GdNi2B2C (I4/mmm): theory against experiment

### Lattice constant c
| source | value | notes |
|---|---|---|
| GGA-PBE | 10.27 Å | calculated |
| GGA-PBEsol | 10.17 Å | calculated |
| lab | 10.354 Å | diffraction |

### Net moment
| source | value | notes |
|---|---|---|
| r²SCAN | 1.213 μB/atom | calculated |
| LDA | 1.159 μB/atom | calculated |
| PBEsol+U | 1.19 μB/atom | calculated |
| HSE | 1.272 μB/atom | calculated |
| GGA-PBE | 1.171 μB/atom | calculated |
| GGA-PBEsol | 1.167 μB/atom | calculated |
| rSCAN | 1.202 μB/atom | calculated |
| PBEsol+SOC | 1.158 μB/atom | calculated |
| lab | 1.2 μB | saturation moment per atom, single crystal, in a saturating field, 1.5 K, extraction magnetometry |

### Lattice constant a
| source | value | notes |
|---|---|---|
| GGA-PBEsol | 3.542 Å | calculated |
| GGA-PBE | 3.593 Å | calculated |
| lab | 3.588 Å | 298 K |
| lab | 3.575 Å | diffraction |